Relaxed structures from a DFT study of interstitial Pt in As2Se3 (C2/m)

They can include metastable forms and reference structures, such as a clean host or a free molecule. Learned potentials proposed many of the starting structures, and made any amorphous part.

A periodic cell (As20PtSe30, charge +2), relaxed in r2SCAN+rVV10:
51
Lattice="-0.8078 0 9.4708 6.8407 -9.333 0.0162 6.8407 9.333 0.0162" pbc="T T T"
Se 5.031 -5.583 0.155
Se 11.784 -0.038 0.297
Se 5.176 1.707 0.25
Se 4.992 5.695 0.322
Se 5.076 -2.006 0.57
As 2.772 1.937 1.23
As 9.256 3.63 1.342
As 9.562 -3.706 1.352
As 2.694 -1.942 1.446
As 9.439 -0.074 1.378
Se 7.095 -7.394 2.418
Se 7.016 3.604 2.458
Se 7.006 -3.819 2.668
Se 6.982 -0.073 2.706
Se 7.013 7.571 2.748
Se 3.467 3.711 3.026
Se 10.159 -1.943 3.199
Se 10.171 1.856 3.298
Se 3.45 -3.601 3.566
Se 3.32 -0.007 3.551
As 8.02 -5.668 3.932
As 0.917 0.142 4.031
As 7.866 1.895 3.959
As 7.854 -1.908 4.093
As 8.016 6.033 4.465
As 5.06 -2.288 5.012
As 4.796 -5.765 5.391
As 11.509 0.008 5.369
As 4.806 5.657 5.426
As 5.255 2.187 5.467
Pt 3.766 -0.513 6.044
Se 1.622 -1.703 6.229
Se 2.885 1.913 6.213
Se 9.383 -3.891 6.334
Se 9.269 -0.003 6.275
Se 9.371 3.734 6.371
Se 5.786 -3.912 6.679
Se 6.123 0.342 6.667
Se 5.748 -7.568 6.756
Se 5.554 7.523 6.828
Se 5.967 4.051 6.882
As 3.263 -3.925 8.13
As 10.007 -1.796 8.147
As 3.436 3.809 8.134
As 10.177 1.843 8.226
As 3.557 -0.243 8.534
Se 7.957 -5.732 9.102
Se 1.209 -0.183 9.097
Se 7.709 -1.811 9.229
Se 7.818 1.896 9.211
Se 7.806 5.59 9.298

A periodic cell (As40PtSe60, charge +2), relaxed in r2SCAN+rVV10:
101
Lattice="-13.6814 0 -0.0324 -6.0329 9.333 -9.487 -6.0329 -9.333 -9.487" pbc="T T T"
Se -13.842 0.01 -18.635
As -16.193 -0.028 -17.607
Se -11.856 1.962 -16.384
Se -18.628 -0.005 -16.262
Se -11.831 -1.736 -16.15
Se -15.432 -1.911 -15.796
Se -15.373 1.845 -15.825
Se -22.29 0.064 -15.486
As -17.7 -1.882 -14.866
As -11.006 0.179 -14.883
As -17.592 1.828 -14.877
As -10.872 3.74 -14.942
As -10.779 -3.33 -14.505
As -20.634 -2.244 -13.972
As -14.225 -3.783 -13.605
As -14.135 -0.026 -13.596
As -20.627 2.28 -13.61
As -14.024 3.692 -13.536
Pt -8.264 -0.477 -12.919
Se -16.385 0.013 -12.75
Se -16.467 -3.822 -12.678
Se -10.325 -1.785 -12.691
Se -9.255 1.961 -12.707
Se -16.272 3.736 -12.676
Se -9.612 -5.676 -12.605
Se -9.404 5.557 -12.588
Se -19.65 0.488 -12.394
Se -20.022 -3.931 -12.306
Se -13.165 -5.615 -12.231
Se -13.07 1.802 -12.2
Se -19.761 4.049 -12.152
Se -13.076 5.577 -12.164
Se -13.343 -1.942 -12.138
As -8.88 -3.886 -10.897
As -15.723 -1.858 -10.88
As -8.747 -7.546 -10.789
As -15.549 -5.639 -10.837
As -15.49 1.918 -10.754
As -8.647 3.801 -10.76
As -15.459 5.518 -10.742
As -8.692 7.486 -10.724
As -8.569 -0.2 -10.45
Se -18.076 -1.78 -9.857
Se -10.92 -0.054 -9.88
Se -11.082 -7.533 -9.784
Se -17.917 -5.758 -9.833
Se -11.147 -3.827 -9.76
Se -17.873 2.014 -9.805
Se -10.952 3.691 -9.831
Se -11.02 7.435 -9.773
Se -17.877 5.662 -9.737
Se -7.893 -5.549 -9.302
Se -14.652 -7.458 -9.216
Se -14.789 -3.701 -9.235
Se -14.749 -0.072 -9.221
Se -7.695 1.671 -9.219
Se -14.604 3.682 -9.206
Se -14.644 7.442 -9.173
Se -7.79 5.642 -9.085
Se -7.818 -2.019 -9.05
As -17.001 7.504 -8.273
As -16.963 -7.409 -8.235
As -10.259 -5.666 -8.211
As -17.098 -3.728 -8.234
As -17.098 -0.077 -8.236
As -10.145 1.835 -8.171
As -10.187 -2.007 -8.074
As -17.216 3.664 -8.12
As -10.13 5.608 -8.146
Se -5.859 3.536 -6.975
Se -12.555 1.799 -6.881
Se -12.598 -5.626 -6.812
Se -12.621 -1.913 -6.768
Se -5.878 -0.128 -6.769
Se -12.61 5.552 -6.793
Se -5.899 -3.752 -6.742
Se -16.296 -5.509 -6.48
Se -16.329 -1.904 -6.447
Se -9.407 -3.773 -6.335
Se -9.407 -0.066 -6.296
Se -16.369 1.824 -6.282
Se -9.379 3.667 -6.325
Se -16.171 5.772 -5.927
As -4.991 1.836 -5.481
As -11.647 -3.78 -5.4
As -4.877 -1.903 -5.398
As -11.627 -0.044 -5.377
As -11.635 3.686 -5.438
As -15.027 3.584 -4.185
As -14.79 -3.588 -4.052
As -8.061 -1.914 -4.103
As -14.928 -0.015 -4.12
As -8.065 1.808 -4.117
Se -10.286 -1.894 -3.187
Se -10.299 1.803 -3.181
Se -3.481 -0.063 -3.142
Se -13.952 1.816 -2.779
Se -13.855 -1.762 -2.708
Se -7.061 -0.042 -2.736
As -9.49 -0.047 -1.387
Se -11.826 -0.078 -0.355

A periodic cell (As20PtSe30, charge +2), relaxed in r2SCAN+rVV10 with forces of up to 0.23 eV/Å left:
51
Lattice="-0.8078 0 9.4708 6.8407 -9.333 0.0162 6.8407 9.333 0.0162" pbc="T T T"
Se 5.048 -1.888 0.204
Se 5.051 -5.592 0.293
Se 5.106 5.546 0.326
Se 11.761 0.014 0.423
Se 5.189 1.715 0.352
As 9.265 -0.13 1.281
As 2.686 1.766 1.339
As 9.598 3.721 1.343
As 9.516 -3.826 1.429
As 2.596 -1.913 1.361
Pt 6.786 -1.33 1.998
Se 6.279 0.956 2.368
Se 7.106 -3.739 2.566
Se 7.126 7.411 2.626
Se 7.16 -7.485 2.784
Se 7.207 3.904 2.925
Se 3.562 -3.684 3.13
Se 3.352 -0.038 3.228
Se 10.388 1.845 3.232
Se 3.552 3.691 3.169
Se 10.247 -1.921 3.325
As 7.958 -1.981 4.014
As 1.11 -0.079 4.088
As 8.212 5.729 4.184
As 8.298 2.195 4.294
As 8.354 -5.941 4.391
As 4.793 -5.677 5.228
As 11.665 -0.058 5.327
As 4.796 1.869 5.318
As 4.899 5.585 5.348
As 4.772 -1.898 5.356
Se 2.439 1.879 6.127
Se 9.314 3.716 6.143
Se 2.549 -1.835 6.328
Se 9.505 -3.793 6.428
Se 9.473 -0.082 6.359
Se 5.798 -7.45 6.612
Se 5.91 7.426 6.631
Se 5.712 -3.803 6.673
Se 5.711 0.041 6.689
Se 5.834 3.663 6.68
As 3.371 -3.842 8.19
As 3.313 -0.114 8.189
As 10.179 1.691 8.171
As 3.346 3.91 8.182
As 10.35 -1.87 8.27
Se 7.975 -1.915 9.09
Se 7.893 -5.571 9.22
Se 0.98 -0.028 9.204
Se 7.894 1.807 9.152
Se 7.866 5.533 9.215

A periodic cell (As40PtSe60), relaxed in r2SCAN+rVV10:
101
Lattice="-13.6814 0 -0.0324 -6.0329 9.333 -9.487 -6.0329 -9.333 -9.487" pbc="T T T"
Se -13.904 0.007 -18.677
As -16.236 0.005 -17.674
Se -11.87 -1.913 -16.581
Se -18.701 -0.005 -16.258
Se -11.906 1.916 -16.282
Se -15.414 -1.832 -15.834
Se -22.293 -0.011 -15.821
Se -15.488 1.873 -15.831
As -10.921 -0.057 -15.211
As -10.946 -3.721 -15.032
As -17.638 -1.844 -14.883
As -17.71 1.873 -14.914
As -10.807 3.757 -14.819
As -13.802 0.407 -13.745
As -20.994 -1.835 -13.643
As -20.945 1.872 -13.614
As -14.058 3.883 -13.586
As -14.02 -3.78 -13.476
Pt -11.879 -0.882 -13.196
Se -16.309 -3.736 -12.668
Se -16.001 -0.03 -12.689
Se -16.307 3.737 -12.666
Se -9.518 5.598 -12.7
Se -9.518 -5.554 -12.639
Se -9.492 1.843 -12.643
Se -9.552 -1.904 -12.532
Se -19.951 -3.688 -12.302
Se -19.934 -0.021 -12.286
Se -19.937 3.737 -12.256
Se -13.098 -5.727 -12.246
Se -12.985 2.135 -12.204
Se -13.066 5.708 -12.241
Se -13.016 -2.37 -11.717
As -8.758 -7.454 -10.827
As -15.574 -5.593 -10.8
As -15.483 -1.828 -10.828
As -8.727 -0.014 -10.759
As -15.483 1.863 -10.846
As -8.743 3.7 -10.807
As -15.521 5.604 -10.818
As -8.724 7.469 -10.786
As -8.674 -3.78 -10.684
Se -17.909 -5.604 -9.855
Se -17.833 1.844 -9.916
Se -17.866 5.606 -9.875
Se -11.076 -7.447 -9.825
Se -17.935 -1.844 -9.806
Se -11.047 0.021 -9.79
Se -11.056 3.741 -9.796
Se -11.062 7.472 -9.815
Se -11.001 -3.771 -9.741
Se -14.701 -7.469 -9.178
Se -14.652 -0.013 -9.174
Se -7.849 1.893 -9.159
Se -7.857 5.615 -9.174
Se -14.65 7.483 -9.23
Se -7.836 -5.641 -9.114
Se -14.712 -3.771 -9.12
Se -7.834 -1.857 -9.099
Se -14.657 3.771 -9.144
As -17.033 -0.021 -8.26
As -17.01 7.438 -8.3
As -17.015 -7.427 -8.243
As -17.042 -3.682 -8.212
As -10.191 1.903 -8.166
As -16.975 3.703 -8.221
As -10.17 5.641 -8.158
As -10.186 -5.63 -8.147
As -10.175 -1.871 -8.141
Se -12.669 -5.591 -6.783
Se -12.661 -1.865 -6.762
Se -5.814 0.019 -6.752
Se -12.645 1.899 -6.751
Se -5.845 3.694 -6.826
Se -5.834 -3.724 -6.679
Se -12.642 5.648 -6.723
Se -16.26 -1.867 -6.36
Se -16.308 5.595 -6.357
Se -16.259 -5.602 -6.341
Se -9.434 -3.728 -6.295
Se -9.424 0.009 -6.302
Se -16.238 1.89 -6.34
Se -9.396 3.772 -6.3
As -11.68 -3.724 -5.394
As -4.808 -1.844 -5.37
As -11.664 0.024 -5.388
As -4.8 1.882 -5.402
As -11.623 3.767 -5.368
As -8.101 1.838 -4.162
As -14.95 3.753 -4.151
As -14.917 -3.735 -4.138
As -8.073 -1.82 -4.149
As -14.913 0.016 -4.133
Se -10.308 -1.861 -3.192
Se -3.475 0.025 -3.186
Se -10.336 1.867 -3.206
Se -13.914 -1.864 -2.772
Se -7.061 0.013 -2.788
Se -13.921 1.891 -2.782
As -9.527 -0.004 -1.356
Se -11.861 -0.006 -0.39

A periodic cell (As40PtSe60), relaxed in r2SCAN+rVV10:
101
Lattice="-13.6814 0 -0.0324 -6.0329 9.333 -9.487 -6.0329 -9.333 -9.487" pbc="T T T"
Se -13.825 -0.001 -18.674
As -16.189 0.004 -17.749
Se -18.62 0.002 -16.244
Se -11.85 -1.864 -16.096
Se -11.851 1.86 -16.09
Se -15.406 -1.966 -15.763
Se -22.252 0.004 -15.831
Se -15.418 1.972 -15.769
As -17.678 -1.871 -14.857
As -17.686 1.878 -14.862
As -10.825 -3.763 -14.832
As -10.825 3.76 -14.826
As -10.956 -0.001 -14.583
As -14.565 0.003 -14.224
As -20.926 -1.867 -13.675
As -20.927 1.865 -13.674
As -14.007 -3.856 -13.597
As -13.995 3.857 -13.593
Se -16.463 0.007 -12.792
Se -9.465 -5.621 -12.653
Se -16.275 -3.776 -12.693
Se -9.478 -1.892 -12.696
Pt -12.786 -0.006 -12.694
Se -9.481 1.89 -12.698
Se -16.266 3.774 -12.691
Se -9.464 5.618 -12.655
Se -19.925 -3.731 -12.281
Se -19.937 0 -12.302
Se -19.927 3.724 -12.274
Se -13.074 -5.733 -12.248
Se -13.064 5.73 -12.246
Se -12.887 -2.329 -12.026
Se -12.88 2.32 -12.026
As -15.416 -1.922 -10.868
As -15.411 1.923 -10.864
As -8.65 -7.476 -10.827
As -15.606 -5.646 -10.817
As -8.653 -3.766 -10.809
As -8.737 0.001 -10.846
As -8.648 3.763 -10.804
As -15.607 5.638 -10.814
As -8.651 7.475 -10.827
Se -17.812 -1.859 -9.879
Se -11.071 0.009 -9.917
Se -17.812 1.862 -9.884
Se -11.009 -7.494 -9.821
Se -17.894 -5.586 -9.842
Se -11.016 -3.809 -9.812
Se -11.014 3.814 -9.802
Se -17.896 5.586 -9.839
Se -11.012 7.494 -9.82
Se -7.798 -5.592 -9.177
Se -14.687 -3.726 -9.212
Se -7.858 -1.849 -9.181
Se -14.604 -0.002 -9.229
Se -7.849 1.853 -9.181
Se -14.691 3.725 -9.202
Se -7.797 5.592 -9.18
Se -14.711 -7.476 -9.126
Se -14.704 7.473 -9.127
As -16.944 0 -8.281
As -10.165 -5.55 -8.225
As -17.038 -3.722 -8.249
As -10.175 -1.855 -8.208
As -10.168 1.863 -8.2
As -17.045 3.725 -8.25
As -10.17 5.558 -8.225
As -17.01 -7.51 -8.077
As -17 7.515 -8.072
Se -12.619 -5.579 -6.789
Se -5.796 -3.722 -6.756
Se -12.674 -1.862 -6.785
Se -5.775 0.001 -6.798
Se -12.669 1.864 -6.783
Se -5.8 3.725 -6.76
Se -12.613 5.585 -6.786
Se -9.415 -3.674 -6.374
Se -9.434 0 -6.381
Se -9.41 3.68 -6.368
Se -16.233 -5.593 -6.318
Se -16.223 -1.87 -6.326
Se -16.222 1.872 -6.328
Se -16.231 5.59 -6.32
As -11.645 -3.708 -5.418
As -4.791 -1.851 -5.412
As -11.675 0 -5.433
As -4.791 1.851 -5.416
As -11.64 3.713 -5.413
As -14.895 -3.726 -4.169
As -14.91 0.001 -4.189
As -14.895 3.723 -4.172
As -8.057 -1.806 -4.102
As -8.062 1.803 -4.105
Se -10.314 -1.85 -3.187
Se -3.437 -0.001 -3.164
Se -10.318 1.841 -3.187
Se -13.89 -1.861 -2.798
Se -13.887 1.86 -2.8
Se -7.048 -0.002 -2.72
As -9.555 -0.005 -1.244
Se -11.859 -0.003 -0.277

A periodic cell (As20PtSe30), relaxed in r2SCAN+rVV10 with forces of up to 0.23 eV/Å left:
51
Lattice="-0.8078 0 9.4708 6.8407 -9.333 0.0162 6.8407 9.333 0.0162" pbc="T T T"
Se 4.927 1.983 0.236
Se 5.222 -5.639 0.31
Se 5.12 -1.858 0.281
Se 11.935 -0.021 0.333
Se 5.009 5.621 0.314
Pt 7.601 -6.571 0.913
As 9.513 -3.673 1.208
As 2.782 -1.995 1.21
As 9.573 0.015 1.333
As 2.724 1.606 1.367
As 9.657 3.67 1.352
Se 7.168 3.718 2.63
Se 7.087 0.028 2.666
Se 7.114 7.433 2.696
Se 7.087 -3.714 2.859
Se 6.859 -7.45 3.074
Se 10.282 -1.869 3.143
Se 3.509 -3.767 3.228
Se 3.507 3.721 3.237
Se 10.299 1.867 3.313
Se 3.481 -0.105 3.401
As 8.086 5.578 4.038
As 8.062 -1.835 4.083
As 1.187 -0.101 4.134
As 8.025 1.861 4.056
As 8.219 -5.494 4.301
As 4.713 -1.778 5.252
As 4.78 1.891 5.29
As 4.861 5.581 5.273
As 4.836 -5.6 5.376
As 11.684 0 5.425
Se 9.468 -3.664 6.176
Se 2.579 -1.894 6.341
Se 9.466 0.032 6.347
Se 2.563 1.882 6.307
Se 9.476 3.725 6.356
Se 5.829 3.747 6.62
Se 5.78 -3.703 6.689
Se 5.786 0.02 6.656
Se 5.825 -7.495 6.767
Se 5.783 7.44 6.779
As 3.496 -3.736 8.066
As 3.433 -0.018 8.135
As 3.333 3.742 8.064
As 10.295 -1.817 8.192
As 10.28 1.859 8.192
Se 7.755 -5.152 8.69
Se 1.098 -0.119 9.128
Se 7.886 -1.77 9.228
Se 7.925 1.908 9.188
Se 7.946 5.535 9.215

A periodic cell (As20PtSe30, charge +1, net moment 1 μB), relaxed in r2SCAN+rVV10 with forces of up to 0.25 eV/Å left:
51
Lattice="-0.8078 0 9.4708 6.8407 -9.333 0.0162 6.8407 9.333 0.0162" pbc="T T T"
Se 5.023 -5.598 0.34
Se 4.82 -1.768 0.278
Se 4.938 1.876 0.285
Se 5.061 5.587 0.299
Se 12.019 -0.045 0.391
Pt 0.645 -0.995 1.011
As 2.608 -2.249 1.215
As 2.609 1.949 1.24
As 9.526 3.558 1.227
As 9.51 -3.707 1.35
As 9.571 -0.083 1.4
Se 7.094 -0.015 2.632
Se 6.951 3.648 2.601
Se 7.061 -3.68 2.676
Se 7.053 -7.424 2.883
Se 6.687 7.461 3.129
Se 3.201 -3.742 3.214
Se 3.413 3.742 3.18
Se 3.447 -0.012 3.3
Se 10.213 1.913 3.257
Se 10.228 -1.837 3.359
As 7.937 1.871 4.026
As 8.02 -5.54 4.1
As 7.951 -1.86 4.099
As 7.788 5.469 4.069
As 1.332 0.159 4.357
As 4.715 1.828 5.249
As 4.79 -5.533 5.343
As 4.687 -1.809 5.297
As 11.607 -0.01 5.394
As 4.724 5.591 5.421
Se 2.486 1.923 6.188
Se 2.481 -1.898 6.307
Se 9.364 -3.679 6.374
Se 9.427 0.042 6.37
Se 9.433 3.714 6.38
Se 5.708 0.003 6.627
Se 5.784 -7.371 6.679
Se 5.735 -3.698 6.736
Se 5.662 3.69 6.777
Se 5.747 7.454 6.768
As 3.383 -3.797 8.099
As 3.201 0.005 8.065
As 10.26 1.859 8.114
As 10.247 -1.87 8.214
As 3.395 3.788 8.21
Se 0.792 0.44 8.761
Se 7.839 5.431 9.065
Se 7.87 -1.835 9.241
Se 7.898 1.753 9.168
Se 7.801 -5.5 9.294

A periodic cell (As20PtSe30, charge +1, net moment 1 μB), relaxed in r2SCAN+rVV10:
51
Lattice="-0.8078 0 9.4708 6.8407 -9.333 0.0162 6.8407 9.333 0.0162" pbc="T T T"
Se 5.067 -5.605 0.266
Se 5.07 -1.86 0.268
Se 4.998 1.874 0.342
Se 11.839 -0.007 0.359
Se 5.003 5.604 0.553
As 9.431 -3.731 1.242
As 2.765 -1.866 1.264
As 9.522 -0.013 1.334
As 2.681 1.875 1.314
As 9.599 3.733 1.275
Se 6.907 -3.737 2.606
Se 6.966 -7.48 2.665
Se 6.959 0.022 2.653
Se 7.122 3.816 2.766
Se 7.124 7.382 2.765
Pt 5.218 5.611 3.145
Se 3.604 -3.735 3.229
Se 10.133 -1.887 3.193
Se 3.311 3.753 3.175
Se 3.396 0.087 3.272
Se 10.238 1.774 3.292
As 7.815 -5.572 4.003
As 7.795 -1.889 3.996
As 1.132 0.046 4.054
As 7.971 1.816 4.065
As 8.274 5.595 4.188
As 4.821 -5.61 5.358
As 4.823 -1.855 5.363
As 11.715 0.003 5.433
As 4.884 1.866 5.422
As 4.998 5.604 5.565
Se 9.533 -3.731 6.217
Se 2.592 -1.842 6.278
Se 9.433 3.709 6.293
Se 9.477 -0.074 6.371
Se 2.642 1.941 6.353
Se 5.79 -3.734 6.715
Se 5.808 -7.472 6.758
Se 5.808 0.003 6.768
Se 5.932 3.671 6.821
Se 5.93 7.532 6.824
As 3.377 -3.735 8.081
As 10.19 -1.812 8.167
As 3.379 0.004 8.185
As 10.218 1.859 8.2
As 3.347 3.679 8.151
Se 7.871 -5.62 9.091
Se 7.87 -1.852 9.094
Se 1.03 -0.064 9.167
Se 7.872 1.928 9.178
Se 7.904 5.598 9.228

A periodic cell (As40PtSe60, charge +3, net moment 1 μB), relaxed in r2SCAN+rVV10:
101
Lattice="-13.6814 0 -0.0324 -6.0329 9.333 -9.487 -6.0329 -9.333 -9.487" pbc="T T T"
Se -13.879 0.038 -18.683
As -16.233 0.005 -17.711
Se -11.88 -1.862 -16.272
Se -18.666 -0.004 -16.281
Se -11.831 1.869 -16.276
Se -22.307 0.021 -15.898
Se -15.443 -1.878 -15.803
Se -15.425 1.862 -15.82
As -10.86 -3.732 -14.918
As -17.697 -1.866 -14.915
As -10.88 -0.017 -14.919
As -17.646 1.831 -14.884
As -10.79 3.701 -14.928
As -14.141 -3.731 -13.68
As -14.132 0.032 -13.651
As -20.993 -1.833 -13.615
As -20.899 1.883 -13.617
As -14.084 3.733 -13.627
Se -9.534 -5.624 -12.739
Se -16.346 -3.73 -12.688
Se -9.551 -1.849 -12.721
Se -16.355 0.003 -12.721
Se -16.337 3.743 -12.739
Se -9.474 1.849 -12.645
Se -9.469 5.603 -12.638
Se -19.949 -0.002 -12.263
Se -13.117 1.872 -12.257
Se -19.9 3.729 -12.264
Se -13.195 -5.606 -12.214
Se -19.99 -3.733 -12.221
Se -13.195 -1.861 -12.219
Se -13.111 5.599 -12.231
As -8.752 -7.574 -10.874
As -15.52 -5.565 -10.91
As -8.926 -3.736 -10.884
As -15.533 -1.9 -10.911
As -8.745 0.097 -10.871
As -15.549 5.601 -10.889
As -15.549 1.86 -10.827
As -8.697 3.772 -10.77
As -8.699 7.422 -10.767
Se -17.902 1.829 -9.854
Se -17.916 5.6 -9.895
Se -11.071 -7.497 -9.824
Se -17.962 -5.514 -9.814
Se -11.157 -3.74 -9.771
Se -17.969 -1.941 -9.812
Se -11.071 0.019 -9.822
Se -11.04 3.736 -9.824
Se -11.041 7.455 -9.826
Pt -19.713 -3.733 -9.546
Se -14.595 -3.726 -9.277
Se -14.678 -7.486 -9.228
Se -7.777 -5.524 -9.247
Se -7.784 -1.954 -9.245
Se -14.677 0.031 -9.227
Se -7.843 1.831 -9.196
Se -14.709 3.745 -9.227
Se -7.833 5.6 -9.154
Se -14.708 7.464 -9.228
As -17.051 3.778 -8.284
As -17.052 7.428 -8.281
As -17.004 -7.562 -8.183
As -16.824 -3.73 -8.161
As -16.997 0.106 -8.179
As -10.197 1.863 -8.223
As -10.201 5.599 -8.161
As -10.217 -5.569 -8.141
As -10.231 -1.898 -8.142
Se -12.544 -5.605 -6.831
Se -5.761 -3.733 -6.835
Se -12.545 -1.861 -6.836
Se -5.803 0.011 -6.8
Se -12.633 1.875 -6.797
Se -5.847 3.734 -6.789
Se -12.639 5.601 -6.822
Se -9.403 -3.737 -6.364
Se -16.269 1.849 -6.415
Se -16.277 5.597 -6.414
Se -16.197 -5.618 -6.334
Se -16.213 -1.843 -6.317
Se -9.392 -0.003 -6.331
Se -9.41 3.738 -6.319
As -11.601 -3.735 -5.36
As -4.78 -1.821 -5.445
As -11.615 0.042 -5.401
As -4.845 1.898 -5.437
As -11.66 3.737 -5.431
As -8.097 1.828 -4.161
As -14.886 -3.735 -4.131
As -8.055 -1.87 -4.138
As -14.87 -0.031 -4.126
As -14.936 3.687 -4.126
Se -10.305 -1.869 -3.247
Se -3.446 0.014 -3.154
Se -10.322 1.871 -3.234
Se -13.868 -1.868 -2.774
Se -7.086 -0.008 -2.767
Se -13.913 1.856 -2.766
As -9.52 0.006 -1.34
Se -11.874 0.035 -0.367

A periodic cell (As20PtSe30, charge +3, net moment 1 μB), relaxed in r2SCAN+rVV10 with forces of up to 0.13 eV/Å left:
51
Lattice="-0.8078 0 9.4708 6.8407 -9.333 0.0162 6.8407 9.333 0.0162" pbc="T T T"
Se 5.074 -5.574 0.163
Se 5.004 -1.797 0.28
Se 5.038 1.809 0.345
Se 5.18 5.771 0.277
Se 11.94 0.149 0.566
As 9.614 -3.785 1.269
As 2.639 -1.762 1.369
As 2.751 1.874 1.354
As 9.32 3.88 1.36
As 9.557 0.11 1.468
Se 7.09 -3.775 2.457
Se 7.096 3.911 2.5
Se 7.055 -7.37 2.658
Se 7.052 7.582 2.724
Se 7.056 -0.049 2.775
Se 3.46 3.776 3.035
Se 3.381 0.127 3.191
Se 3.399 -3.674 3.329
Se 10.187 -1.843 3.578
Se 10.361 1.763 3.571
As 8.019 -5.514 3.956
As 7.795 -1.98 4.048
As 7.93 5.626 4.003
As 1.09 0.08 4.096
As 8.068 1.524 4.437
As 11.916 0.43 5.064
As 4.82 -5.41 5.394
As 4.723 -1.847 5.38
As 4.893 1.824 5.49
As 5.28 5.272 5.472
Pt 10.575 -1.356 6.093
Se 9.746 -3.783 6.22
Se 2.49 -1.796 6.278
Se 8.522 -0.019 6.288
Se 2.613 2.032 6.328
Se 9.404 3.772 6.369
Se 5.775 -7.29 6.72
Se 6.089 7.141 6.687
Se 5.78 -3.618 6.769
Se 5.621 -0.046 6.919
Se 6.008 3.465 6.94
As 3.391 -3.677 8.222
As 3.235 -0.035 8.153
As 10.137 2.099 8.152
As 3.462 3.693 8.163
As 10.387 -1.617 8.57
Se 7.97 -5.441 9.116
Se 8.048 -1.64 9.135
Se 0.925 -0.039 9.211
Se 7.858 5.618 9.237
Se 7.84 1.933 9.341

A periodic cell (As20PtSe30, charge +3, net moment 1 μB), relaxed in r2SCAN+rVV10 with forces of up to 0.17 eV/Å left:
51
Lattice="-0.8078 0 9.4708 6.8407 -9.333 0.0162 6.8407 9.333 0.0162" pbc="T T T"
Se 5.004 1.932 0.135
Se 4.916 5.612 0.199
Se 11.715 -0.171 0.345
Se 5.02 -5.892 0.52
Se 5.214 -1.436 0.556
As 2.563 1.92 1.176
As 9.365 -3.757 1.267
As 2.82 -1.899 1.351
As 9.377 -0.025 1.394
As 9.433 3.572 1.378
Se 7.157 -7.586 2.654
Se 7.02 -3.753 2.693
Se 7.035 3.737 2.651
Se 6.954 0.073 2.797
Se 7.119 7.451 2.779
Se 10.182 -1.831 3.114
Se 10.196 1.82 3.096
Se 3.429 3.777 3.055
Se 3.47 -3.798 3.172
Se 3.531 0.035 3.277
As 8.05 -5.665 3.96
As 8.006 -1.92 4.095
As 7.937 1.921 4.088
As 8.065 5.607 4.086
As 1.279 -0.11 4.213
As 4.547 -1.606 4.985
As 4.924 5.595 5.348
As 4.773 1.973 5.351
As 5.126 -5.773 5.507
As 11.796 -0.001 5.48
Se 9.477 -3.745 6.083
Se 2.497 -1.85 6.147
Se 9.495 0.095 6.207
Se 2.529 1.861 6.264
Se 6.217 -3.801 6.352
Se 9.748 3.876 6.436
Se 5.668 0.066 6.553
Se 5.746 3.782 6.816
Se 5.922 -7.614 6.947
Se 5.731 7.42 6.878
As 10.111 -1.997 8.018
As 3.278 0.114 8.08
As 3.339 3.75 8.138
As 10.142 1.617 8.258
As 3.521 -4.237 8.411
Pt 5.431 -2.914 8.442
Se 7.643 -1.911 9.04
Se 7.809 1.85 9.099
Se 8.15 5.681 9.069
Se 7.752 -5.636 9.161
Se 1.009 -0.018 9.15
